Calculated properties

Task: estimate the r2SCAN+U + SOC result for electrons as charge carriers in O1-NiO2 (remark: The undoped crystal's own electrons and holes change the coefficient by 10 μV/K or more up to 10¹⁸ per cm³ at 900 K, and the second set's often at heavier doping and lower temperature too. Those values hang on the gap, and on giving electrons and holes the same relaxation time. HSE06 gives these bands a gap of 2.48 eV).
Answer: S at carrier concentration 1e+18 cm⁻³ and T = 600 K -732 μV K⁻¹, S at carrier concentration 1e+19 cm⁻³ and T = 600 K -534 μV K⁻¹, S at carrier concentration 1e+20 cm⁻³ and T = 600 K -337 μV K⁻¹ and S at carrier concentration 1e+21 cm⁻³ and T = 600 K -159 μV K⁻¹

Task: estimate the r2SCAN+rVV10 and HSE06 result for TiMoTe3F (P3m1, no. 156).
Answer: strongest infrared line wavenumber 376 cm^-1, IR intensity of the most intense mode 377 km/mol, sum of IR intensities 1032 km/mol and max. polar LO freq. 406 cm^-1

Task: estimate the DFT (r2SCAN) result for α-KAlH4 (remark: without LO-TO splitting).
Answer: top zone-centre optical mode 1845 cm^-1
Measurements on it find a highest zone-centre phonon of 1779 cm⁻¹ (Raman).

Task: estimate the r2SCAN + SOC result for holes in Ba(AsF6)2 (P1, no. 1) (remark: The holes are so heavy that they may hop rather than move in bands, which the calculation assumes).
Answer: S at carrier concentration 1e+18 cm⁻³ and T = 300 K 825 μV K⁻¹, S at carrier concentration 1e+19 cm⁻³ and T = 300 K 626 μV K⁻¹, S at carrier concentration 1e+20 cm⁻³ and T = 300 K 428 μV K⁻¹ and S at carrier concentration 1e+21 cm⁻³ and T = 300 K 226 μV K⁻¹

Q: What does DFT (r2SCAN) give for MgZr2O5 (Cmcm)?
A: The one-dimensional rms displacement of Mg atoms at 0 K is 0.052 Å, the one-dimensional rms displacement of Zr atoms at 0 K is 0.033 Å and the one-dimensional rms displacement of O atoms at 0 K is 0.057 Å.

Task: estimate the HSE06 + SOC result for WSeS (P-3m1, no. 164).
Answer: Seebeck coefficient along a at zero doping and T = 900 K -81 μV K⁻¹ and thermopower S (undoped, c direction, 900 K) -494 μV K⁻¹

Q: What does r2SCAN + SOC give for NiP (Pbca, no. 61) (remark: The undoped crystal's own electrons and holes change the coefficient by 10 μV/K or more up to 10²¹ per cm³ at 300 K, up to 10²¹ at 600 K and up to 10²¹ at 900 K, and the second set's often at heavier doping and lower temperature too. Those values, of which some even have their sign reversed, hang on the overlap, and on giving electrons and holes the same relaxation time. r2SCAN can close a real gap. HSE06 gives these bands no gap)?
A: The intrinsic charge-carrier density (ni, 300 K) is 1.4e+21 cm^-3, the intrinsic charge-carrier density (ni, 600 K) is 1.6e+21 cm^-3 and the intrinsic charge-carrier density (ni, 900 K) is 1.9e+21 cm^-3.

Q: What does DFT (r2SCAN) give for ZnTa2O6 (Pbcn, no. 60)?
A: The pressure dependence ∂νi/∂P of the highest-frequency vibration is 2.8 cm-1/GPa, the Grüneisen parameter γi of the highest-wavenumber mode is 0.58, the lowest mode gamma of vibrations at 50 cm-1 or higher is -0.94 and the bulk modulus is 181 GPa.